First-principles data

Task: estimate the LDA result for a neutral O interstitial in alpha-quartz GeO2 [P3221] (27-atom cell, O-rich) (remark: doubtful: it includes the strain energy of another functional's geometry).
Answer: formation energy 1.43 eV

Q: What does optB88-vdW give for the (111) surface of L12 Pt3Zn [Pm-3m] (8.9 Å film)?
A: The near-Fermi-level density of states (DOS, window half-width ≈ 0.2 eV) is 0.911 states/eV per atom.

Task: estimate the vdW-DF-C09 result for the (100) surface of Sr2ZrTiO6 [I4/m] (11.4 Å film) (remark: doubtful: it includes the strain energy of another functional's geometry).
Answer: surface energy σ 1.40 J/m2

Experiment gives ZrO2 (monoclinic, P21/c) a mean surface energy of 2.9 J/m² (surface enthalpy, hydrated surface, averaged over facets, calorimetry on nanoparticles).
Task: estimate the rigid-ion Morse (force field) result for the (010) surface of monoclinic ZrO2 [P21/c] (5.2 Å film).
Answer: surface energy σ 3.77 J/m2

Q: What does PBEsol give for the (11-20) surface of CoAg [P-6m2] (5.3 Å film)?
A: The work function φ is 4.38 eV.

Task: estimate the PBE result for the Cu3Au-type HfRh3 (111) surface (film 9.1 angstroms in thickness).
Answer: avg. NN distance r_NN 2.706 Å, film thickness measured between the outermost atomic centers 6.726 Å and minimum nearest-neighbour distance 2.700 Å

When WO3 (P6/mmm) is measured, the volume is 14.99 Å³/atom (diffraction).
Q: What does MACE-MPA-0 (machine-learned potential) give for hexagonal WO3 [P6/mmm, no. 191]?
A: The cell volume per atom is 15.7 A^3/atom.

Task: estimate the rev-vdW-DF2 result for ordered W0.5Mo0.5O3 [Amm2, no. 38].
Answer: cell volume per atom 12.7 A^3/atom

Task: estimate the PBE+D3(BJ) result for the Br2 Cl1 Cs1 Ge1 (010) surface [Cm, no. 8] (film 4.0 angstroms in thickness).
Answer: surface energy σ 0.23 J/m2

Q: What does LDA give for P substituting for Te (site 2 of 2) in mitrofanovite Pt3Te4 [R-3m] (1 in 16) (remark: doubtful: it includes the strain energy of another functional's geometry)?
A: The substitutional energy is 0.55 eV.

Task: estimate the PBE result for O7 S1 Si2 Zr2 [Cm, no. 8].
Answer: conduction-band effective mass 1.95 m_0

Task: estimate the PBEsol result for a neutral Zn-site vacancy (VZn) (site 3 of 4) in Cd1 Mg1 O6 Zn4 [P3m1, no. 156] (36-atom supercell, referenced to the pure elements).
Answer: formation energy 5.52 eV

Q: What does PBE give for the Co1 F4 Li1 (010) surface [P21/c, no. 14] (film 7.2 angstroms in thickness) (remark: not the ground state)?
A: The electron affinity is 7.49 eV.

Task: estimate the PBEsol result for a (11-20) slab of ordered Mg0.5Zn0.5Se (roughly 8 angstroms thick).
Answer: VBM depth below vacuum 6.05 eV

Q: What does rev-vdW-DF2 give for a two-dimensional crystal of 2H-WTe2 (number of layers: 2)?
A: The electron affinity is 3.85 eV.

Q: What does LDA give for a neutral Se vacancy (site 1 of 2) in gamma-InSe [R3m] (28-atom cell, Se-rich)?
A: The formation energy is 2.24 eV.

Task: estimate the TPSS result for ordered Ga0.375Al0.625Sb0.375As0.625 [Cm, no. 8].
Answer: reciprocal of the direction-averaged inverse hole effective mass 0.149 m_0

Task: estimate the PBE result for O on the N site (ON) in zinc-blende GaN (sublattice concentration 1/16).
Answer: substitutional energy -0.94 eV

Task: estimate the PBEsol result for Al2 B5 Ga1 N8 [Pm, no. 6].
Answer: ⟨ε_∞⟩ 4.993 and long-wavelength index of refraction (isotropic average) 2.234

Task: estimate the PBE result for Co1 Hf1 Ni1 Si2 [I-4m2, no. 119].
Answer: near-Fermi-level density of states (DOS, window half-width ≈ 0.4 eV) 0.602 states/eV per atom, degree of spin polarisation around E_F 1.31 % and largest atomic spin magnetic moment 0.444 μ_B

Task: estimate the HSE06 result for Ru on the Rh site (RuRh) in Mg1 O4 Rh2 [I41/amd, no. 141] (sublattice concentration 1/8).
Answer: calculated largest spacing between adjacent energy levels near the Fermi level 2.110 eV, calculated gap between the highest occupied and lowest unoccupied levels 2.110 eV, cell spin magnetic moment 1 μ_B and largest atomic spin magnetic moment 0.887 μ_B

Q: What does MACE-MPA-0 (machine-learned potential) give for Ag1 Na3 O2 [R-3c, no. 167]?
A: The elastic tensor component C11 is 53.22 GPa, the elastic tensor component C12 is 23.07 GPa, the elastic tensor component C13 is 26.24 GPa, the elastic tensor component C33 is 133.1 GPa, the elastic tensor component C44 is 5.97 GPa and the highest Gamma-point phonon wavenumber of the calculated cell is 549.5 cm⁻¹.

Task: estimate the PBE result for As2 Ba1 Cu1 Ni1 [I-4m2, no. 119].
Answer: E_f -0.57 eV atom⁻¹

Q: What does LDA give for HfNbCN [R3m]?
A: The near-Fermi-level density of states (DOS, window half-width ≈ 0.4 eV) is 0.307 states/eV per atom.

Q: What does PBE give for a (100) slab of Mg1 W1 (~12 Å thick, outermost Mg replaced by Zn)?
A: The avg. NN distance r_NN is 2.657 Å, the out-of-plane distance between the outermost atoms is 9.828 Å and the distance from a substituted site to the nearest host atom in the film is 2.651 Å.

Q: What does r2SCAN give for In2 N4 Sc1 Y1 [Pm, no. 6]?
A: The calculated largest spacing between adjacent energy levels near the Fermi level is 1.665 eV and the calculated gap between the highest occupied and lowest unoccupied levels is 1.665 eV.

Task: estimate the LDA result for Se substituting for P in Al4P3N [P-43m] (1 in 12) (remark: doubtful: it includes the strain energy of another functional's geometry).
Answer: substitutional energy -0.14 eV

Q: What does HSE06@PBE give for WMo3Te8 [P-6m2]?
A: The calculated largest spacing between adjacent energy levels near the Fermi level is 1.099 eV and the calculated gap between the highest occupied and lowest unoccupied levels is 1.099 eV.

Task: estimate the LAK result for a (001) slab of ordered Sn0.5Ge0.5O2 (~8 Å thick ({101} of the parent tetragonal lattice), outermost O replaced by S).
Answer: electron affinity 5.63 eV

Q: What does PBE give for MnZn [Pm-3m]?
A: The magnetic moment per atom is 1.39 μ_B/atom.

Q: What does PBE give for Al1 Ru2 Ta1 [P4/mmm, no. 123]?
A: The unit-cell parameter a is 3.117 Å and the lattice constant c is 6.095 Å.

Q: What does r2SCAN give for the (11-20) surface of MgCdTe2 [R3m] (6.9 Å film)?
A: The surface energy σ is 0.35 J/m2.